Computed values

Pt2 Zr3 (P-3m1) by PET-MAD-S 1.6 (machine-learned potential) (remark: doubtful: it relaxed to a cell whose proportions differ from the given one's by over 8%) → bulk modulus K 141 GPa
Ba1 Cl3 S3 Sr2 Tl3 (Cm), under biaxial strain of +2% in the (001) plane by AM05 → calculated electronic band gap 2.53 eV
In1 O3 Y1 (Pnma) by HISS+SOC → calculated electronic band gap 5.34 eV [experimental value: In1 O3 Y1 (P63cm): band gap 3.8 eV (powder, diffuse reflectance edge)]
Ba5 Ga1 (P4/mmm) by MACE-MPA-0 (machine-learned potential) → lowest Γ-point phonon frequency excluding acoustic modes (imaginary reported as negative) 25.02 1/cm
MnNiGa (P63/mmc) by PBEsol → magnetic moment per atom 1.05 μ_B/atom
Ca1 K2 Mg1 P2 (P-4m2) by HSE06 → calculated minimum vertical band gap 2.395 eV
Ga5PAs4 (I-4m2) by SCAN (remark: doubtful: it includes the strain energy of another functional's geometry) → ΔH_f -0.39 eV/atom
H1 Li1 O3 Pr2 (Immm) by PBEsol → calculated electronic band gap 0.00 eV